{"formula": "GdScS₃", "sg": "Pnma, #62", "xc": "PBE", "max. atomic moment [μ_B]": 6.89, "saturation magnetic polarisation J_s [T]": 0.00, "min(E_non-FM) − E_FM [meV per magnetic atom]": -1}
{"formula": "LiMn2Ge", "sg": "Fm-3m", "xc": "r2SCAN", "max. atomic moment [μ_B]": 3.69, "saturation magnetic polarisation J_s [T]": 0.00, "magnitude of the spin polarization at the Fermi level [%]": 0.0, "min(E_non-FM) − E_FM [meV per magnetic atom]": -113}
{"formula": "V7O15", "sg": "Cm", "xc": "r²SCAN+U", "max. atomic moment [μ_B]": 1.43, "saturation magnetic polarisation J_s [T]": 0.00, "min(E_non-FM) − E_FM [meV per magnetic atom]": -4}
{"formula": "ScMnCoRu", "sg": "F4̄3m, #216", "xc": "r2SCAN", "max. atomic moment [μ_B]": 3.62, "saturation magnetic polarisation J_s [T]": 0.00, "magnitude of the spin polarization at the Fermi level [%]": 0.0, "min(E_non-FM) − E_FM [meV per magnetic atom]": -127.2}
{"formula": "Ti₄Fe₂Ge₃", "sg": "Amm2, #38", "xc": "PBE", "max. atomic moment [μ_B]": 1.67, "saturation magnetic polarisation J_s [T]": 0.00, "magnitude of the spin polarization at the Fermi level [%]": 0.0, "min(E_non-FM) − E_FM [meV per magnetic atom]": -15}
{"formula": "Gd₂CICl", "sg": "P3m1, #156", "xc": "r²SCAN+rVV10", "remark": "the magnetic order is undecided", "max. atomic moment [μ_B]": 6.97, "saturation magnetic polarisation J_s [T]": 0.00, "min(E_non-FM) − E_FM [meV per magnetic atom]": -0.6}
{"formula": "GdO(OH)", "sg": "P6₃mc, #186", "xc": "r²SCAN+rVV10", "max. atomic moment [μ_B]": 6.86, "saturation magnetic polarisation J_s [T]": 0.00, "min(E_non-FM) − E_FM [meV per magnetic atom]": -1}
{"formula": "EuCoGa₂", "sg": "Cmcm, #63", "xc": "r2SCAN", "max. atomic moment [μ_B]": 6.74, "saturation magnetic polarisation J_s [T]": 1.01, "magnitude of the spin polarization at the Fermi level [%]": 48}
{"formula": "Na₅Fe₄O₈", "sg": "P1, #1", "xc": "r2SCAN", "max. atomic moment [μ_B]": 3.55, "saturation magnetic polarisation J_s [T]": 0.05, "min(E_non-FM) − E_FM [meV per magnetic atom]": -246.4}
{"formula": "Zr₅Cu₃", "sg": "P6₃/mcm, #193", "xc": "r2SCAN", "max. atomic moment [μ_B]": 0.19, "saturation magnetic polarisation J_s [T]": 0.11, "magnitude of the spin polarization at the Fermi level [%]": 7, "min(E_non-FM) − E_FM [meV per magnetic atom]": 4}
{"formula": "alpha-CoV₂O₆", "sg": "C2/m, #12", "xc": "r²SCAN+U+rVV10", "max. atomic moment [μ_B]": 2.56, "saturation magnetic polarisation J_s [T]": 0.00, "min(E_non-FM) − E_FM [meV per magnetic atom]": -1, "observed": "ordered moment 4.77 μB (for Co, 4 K, neutron powder diffraction), saturation moment per atom 0.5 μB (powder, in a saturating field, 2 K, SQUID-VSM)"}
{"formula": "BaYb2NiO5", "sg": "Immm", "xc": "r²SCAN+U", "max. atomic moment [μ_B]": 1.59, "saturation magnetic polarisation J_s [T]": 0.00}
{"formula": "Li₂CoCrO₄", "sg": "R3̄m, #166", "xc": "r²SCAN+U", "max. atomic moment [μ_B]": 2.38, "saturation magnetic polarisation J_s [T]": 0.00, "min(E_non-FM) − E_FM [meV per magnetic atom]": -105}
{"formula": "MgV4O5", "sg": "R3m", "xc": "r²SCAN+U", "max. atomic moment [μ_B]": 2.18, "min(E_non-FM) − E_FM [meV per magnetic atom]": -393.1}
{"formula": "Lu₃Ni₂TaO₉", "sg": "Cc, #9", "xc": "r²SCAN+U", "max. atomic moment [μ_B]": 1.67, "saturation magnetic polarisation J_s [T]": 0.00, "min(E_non-FM) − E_FM [meV per magnetic atom]": -12}
{"formula": "HfCo₆Ga₆", "sg": "Immm, #71", "xc": "r2SCAN", "max. atomic moment [μ_B]": 1.69, "saturation magnetic polarisation J_s [T]": 0.00, "magnitude of the spin polarization at the Fermi level [%]": 0.0, "min(E_non-FM) − E_FM [meV per magnetic atom]": -12}
{"formula": "V₂(PO₄)N", "sg": "Fdd2, #43", "xc": "r²SCAN+rVV10", "max. atomic moment [μ_B]": 1.42, "saturation magnetic polarisation J_s [T]": 0.00, "min(E_non-FM) − E_FM [meV per magnetic atom]": -50.7}
{"formula": "RbMnF4", "sg": "C2/m", "xc": "PBE", "max. atomic moment [μ_B]": 3.10, "saturation magnetic polarisation J_s [T]": 0.39, "min(E_non-FM) − E_FM [meV per magnetic atom]": 5, "observed": "RbMnF4 (P21/c): ordered moment 2.97 μB (for Mn, 1.5 K, neutron powder diffraction)"}
{"formula": "Eu₂SiO₄", "sg": "C2/m, #12", "xc": "r²SCAN+rVV10", "max. atomic moment [μ_B]": 6.70, "saturation magnetic polarisation J_s [T]": 1.71, "min(E_non-FM) − E_FM [meV per magnetic atom]": 3, "observed": "Eu2SiO4 (P21/c): ordered moment 6.45 μB (for Eu, saturation magnetization per Eu ion); Eu2SiO4 (orthorhombic, Pnma): saturation moment per atom 1.86 μB (single crystal, 0 K)"}
{"formula": "CrSbF8", "sg": "C2/m", "xc": "r²SCAN+U", "remark": "the magnetic order is undecided", "max. atomic moment [μ_B]": 2.42, "saturation magnetic polarisation J_s [T]": 0.22, "min(E_non-FM) − E_FM [meV per magnetic atom]": 0.0}
{"formula": "KNiCl₃", "sg": "R3̄c, #167", "xc": "r²SCAN+U+rVV10", "max. atomic moment [μ_B]": 1.64, "saturation magnetic polarisation J_s [T]": 0.00, "min(E_non-FM) − E_FM [meV per magnetic atom]": -123}
{"formula": "CuCoO₃", "sg": "P1, #1", "xc": "r²SCAN+U", "max. atomic moment [μ_B]": 0.94, "saturation magnetic polarisation J_s [T]": 0.26, "min(E_non-FM) − E_FM [meV per magnetic atom]": -43.8}
{"formula": "FeCo4", "sg": "P63/mmc", "xc": "r2SCAN", "max. atomic moment [μ_B]": 2.86, "saturation magnetic polarisation J_s [T]": 2.12, "magnitude of the spin polarization at the Fermi level [%]": 57, "min(E_non-FM) − E_FM [meV per magnetic atom]": 68, "observed": "Fe0.2Co0.8 (alloy): saturation moment per atom 1.95 μB"}
{"formula": "PrMn3Te2O12", "sg": "P1", "xc": "r2SCAN", "remark": "4f moments left out; the magnetic order is undecided", "max. atomic moment [μ_B]": 4.20, "saturation magnetic polarisation J_s [T]": 0.00, "min(E_non-FM) − E_FM [meV per magnetic atom]": -5.5}
{"formula": "GdRhIn", "sg": "P6̄2m, #189", "xc": "PBE", "max. atomic moment [μ_B]": 6.97, "saturation magnetic polarisation J_s [T]": 0.00, "magnitude of the spin polarization at the Fermi level [%]": 0.0, "min(E_non-FM) − E_FM [meV per magnetic atom]": -4}
{"formula": "TaNb3Fe2B4", "sg": "Amm2", "xc": "r2SCAN", "max. atomic moment [μ_B]": 2.30, "saturation magnetic polarisation J_s [T]": 0.00, "magnitude of the spin polarization at the Fermi level [%]": 0.0, "min(E_non-FM) − E_FM [meV per magnetic atom]": -52}
{"formula": "Fe₂O₃", "sg": "P3₁21, #152", "xc": "PBE", "max. atomic moment [μ_B]": 3.02, "saturation magnetic polarisation J_s [T]": 0.00, "min(E_non-FM) − E_FM [meV per magnetic atom]": -639, "observed": "Fe2O3 (α, corundum, R-3c): ordered moment 5 μB (for Fe, approximate, neutron diffraction); Fe2O3 (γ (maghemite)): saturation magnetisation 0.524 T"}
{"formula": "BaMnF₆", "sg": "R3̄m, #166", "xc": "r²SCAN+U", "remark": "the magnetic order is undecided", "max. atomic moment [μ_B]": 2.50, "saturation magnetic polarisation J_s [T]": 0.32, "min(E_non-FM) − E_FM [meV per magnetic atom]": 0.0}
{"formula": "EuB₂O₄", "sg": "Aea2, #41", "xc": "r2SCAN", "remark": "the magnetic order is undecided", "max. atomic moment [μ_B]": 6.76, "saturation magnetic polarisation J_s [T]": 0.96, "min(E_non-FM) − E_FM [meV per magnetic atom]": 0.0}
{"formula": "Mg₂MnNCl₃", "sg": "P3m1, #156", "xc": "r2SCAN", "max. atomic moment [μ_B]": 3.54, "saturation magnetic polarisation J_s [T]": 0.00}
{"formula": "Sc2MnPt", "sg": "Fm-3m", "xc": "r2SCAN", "max. atomic moment [μ_B]": 4.07, "saturation magnetic polarisation J_s [T]": 0.62, "magnitude of the spin polarization at the Fermi level [%]": 48, "min(E_non-FM) − E_FM [meV per magnetic atom]": 6.5}
{"formula": "MnNbO4", "sg": "C2/m", "xc": "r2SCAN", "max. atomic moment [μ_B]": 3.24, "saturation magnetic polarisation J_s [T]": 0.00, "min(E_non-FM) − E_FM [meV per magnetic atom]": -4}